Simulation summary

6H-Ba3YRu2O9
functional: DFT-r2SCAN
volume per atom: 14.6 Å³/atom

TeSe in P3121
functional: r2SCAN+rVV10
volume per atom: 30.3 Å³/atom

wurtz-stannite AgCd2GaS4
functional: r2SCAN+rVV10
volume per atom: 23.1 Å³/atom
observed: volume = 23.30 Å³/atom (293 K, diffraction)

LaNd2Co in Pnma
functional: DFT-r2SCAN
volume per atom: 29.0 Å³/atom

LaHf4N6 in Cmcm
functional: DFT-r2SCAN
volume per atom: 12.9 Å³/atom

FeZr23N12 in Pmm2
functional: DFT-PBEsol
volume per atom: 15.5 Å³/atom

Ba3VO6 in Cmc21
functional: DFT-r2SCAN
volume per atom: 19.8 Å³/atom

Pd3CuZn4 in P4/mmm
functional: DFT-r2SCAN
volume per atom: 13.6 Å³/atom